Calculated properties

beta-silicon nitride(0001) surface in P63/m, 4.4 Å thin film / r2SCAN / ionization energy 6.0 eV
gallium selenide in C2/m, 2D sheet, 2-layer slab / HSE06@PBE / ionization energy 5.5 eV; vs observed: GaSe (P-6m2): ionisation energy 5.4 eV (ultraviolet photoemission in ultrahigh vacuum)
MgZnO2(11-20) surface in R3m, 4.8 Å thin film / r2SCAN / ionization energy 5.6 eV
SnSi2 in P-3m1, (11-20) surface, 4.1 Å film, hydrogen-capped / PBE / ionization energy 5.1 eV
chalcopyrite cadmium tin arsenide(110) surface in I-42d, 8.6 Å thin film / PBEsol+D3(BJ) / ionization energy 5.0 eV
Al3P2As in P3m1, (11-20) surface, 7.8 Å film / PBEsol / ionization energy 5.6 eV
Al2PAs in P3m1, (11-20) surface, 7.9 Å film / PBEsol / ionization energy 5.7 eV
strontium magnesium tungstate(100) surface in I4/m, 8.4 Å thin film / r2SCAN / ionization energy 5.5 eV
sodium orthovanadate(100) surface in I-42m, 12.5 Å thin film / HSE06 / ionization energy 6.5 eV
Sb4S3Te3 in Cm, 2D sheet, number of layers: 1 / r2SCAN+D3(BJ)-ATM (remark: doubtful) / ionization energy 5.9 eV
sphalerite-type zinc telluride(110) surface, 8.5 Å thin film / HSE06@PBE / ionization energy 5.6 eV; vs observed: ionisation energy 5.76 eV ((110) face)
titanium dioxide(B), (001) surface, 18.8 Å thin film / PBE (remark: doubtful: the k-points may have missed a band edge, or a crossing of bands) / ionization energy 7.1 eV; vs observed: TiO2 (P42/mnm): ionisation energy 7.57 eV (single crystal, (001) face, UPS work function plus XPS valence-band edge)
molybdite (molybdenum trioxide), 2D sheet, number of layers: 1 / r2SCAN / ionization energy 8.9 eV; vs observed: MoO3 (Pnma): ionisation energy 9.5 eV
CuTeBr in Fddd, 2D sheet, 2-layer slab / rSCAN / ionization energy 5.4 eV
In5GaSe4S2 in Cm, 2D sheet, 2-layer slab / rev-vdW-DF2 (remark: doubtful) / ionization energy 5.9 eV
Cs4RbF5(010) surface in C2/m, 6.4 Å thin film / HSE06@PBE / ionization energy 6.6 eV